[DFT (PBEsol)] Mo2RhAg [Pmmm, No. 47]: ΔE_f = 0.2 eV atom⁻¹
[DFT (PBEsol)] YRuAl2 [Cmcm]: ΔE_f = -0.6 eV atom⁻¹
[RPA@r2SCAN] β-diplatinum silicide: ΔE_f = -0.6 eV atom⁻¹ [measured: Pt2Si (I4/mmm): formation enthalpy = -190 kJ/mol (298.15 K, calorimetry)]
[DFT (PBEsol)] Hf2Ta2CN3 [Cmmm, No. 65]: ΔE_f = -1.3 eV atom⁻¹
[r2SCAN-L] Mo5WH6 [P-62m, No. 189]: ΔE_f = 0.0 eV atom⁻¹
[PET-MAD-S 1.6 (machine-learned potential)] Al2GeS [I-42d, No. 122]: ΔE_f = -0.5 eV atom⁻¹
[DFT (PBEsol)] IrRu3 [Pmmm, No. 47]: ΔE_f = 0.0 eV atom⁻¹
[MACE-MPA-0 (machine-learned potential)] LuScAl2O6 [R3, No. 146]: ΔE_f = -3.4 eV atom⁻¹
[PBEsol+D3(BJ)] Li2AgSbS4 [I-42m, No. 121]: ΔE_f = -0.7 eV atom⁻¹
[SCAN] BaSrCdSb2 [Cm, No. 8] (remark: doubtful: it includes the strain energy of another functional's geometry): ΔE_f = -1.0 eV atom⁻¹
[DFT (LDA)] TiMo2Al2 [P4/mbm, No. 127]: ΔE_f = -0.2 eV atom⁻¹
[rSCAN] LaYCN2O2 [P3m1, No. 156] (remark: doubtful: it includes the strain energy of another functional's geometry): ΔE_f = -2.4 eV atom⁻¹
[PET-MAD-S 1.6 (machine-learned potential)] Sn2SiGe3 [Cm, No. 8]: ΔE_f = 0.1 eV atom⁻¹
[DFT (PBEsol)] TiPd3Au2 [Cmmm, No. 65]: ΔE_f = -0.5 eV atom⁻¹
[PET-OMat-S (machine-learned potential)] NiSn3Pb [C2221]: ΔE_f = 0.0 eV atom⁻¹
[DFT (LDA)] NaLiCu2Br4 [I222, No. 23] (remark: doubtful: it includes the strain energy of another functional's geometry): ΔE_f = -1.0 eV atom⁻¹
[PET-OMAD-S (machine-learned potential)] NbRh2Zn [I4/mmm]: ΔE_f = -0.5 eV atom⁻¹
[RPA@r2SCAN] CuAu-type InGaP2: ΔE_f = -0.4 eV atom⁻¹
[BEEF-vdW] Sr2AgAs [Fm-3m, No. 225]: ΔE_f = -0.8 eV atom⁻¹
[MS0] InZrCu4 [F-43m, No. 216]: ΔE_f = -0.2 eV atom⁻¹
[RPA@r2SCAN] TiWNiAl [F-43m, No. 216]: ΔE_f = 0.0 eV atom⁻¹
[DFT (LDA)] Ge2Sn3S7Se3 [P3m1, No. 156] (remark: doubtful: it includes the strain energy of another functional's geometry): ΔE_f = -0.3 eV atom⁻¹
[hybrid DFT (HSE06)] Ba2ScTaO6 [P4/mmm, No. 123]: ΔE_f = -3.3 eV atom⁻¹
[hybrid DFT (HSE06)] HgGeO3 [R-3c, No. 167] (remark: doubtful: it includes the strain energy of another functional's geometry): ΔE_f = -1.0 eV atom⁻¹
[DFT (r2SCAN)] LiAg2SbS4 [I-4, No. 82]: ΔE_f = -0.5 eV atom⁻¹
[DFT (r2SCAN)] MgCdHgTe3 [Cm, No. 8]: ΔE_f = -0.6 eV atom⁻¹
[DFT (r2SCAN)] Sr2LaNbO6 [C2/m, No. 12]: ΔE_f = -3.3 eV atom⁻¹
[OFR2] MnFe2Ni [I4/mmm] (remark: doubtful: it includes the strain energy of another functional's geometry): ΔE_f = 0.0 eV atom⁻¹
[DFT (r2SCAN)] Sn4S2SeTe [Cm]: ΔE_f = -0.4 eV atom⁻¹
[MS2] W2GeSi [Fm-3m, No. 225]: ΔE_f = 0.3 eV atom⁻¹
[DFT (PBEsol)] Ac3LuO6 [Cm, No. 8]: ΔE_f = -3.4 eV atom⁻¹
[DFT (PBEsol)] PtPd2Al [Fmmm, No. 69]: ΔE_f = -0.7 eV atom⁻¹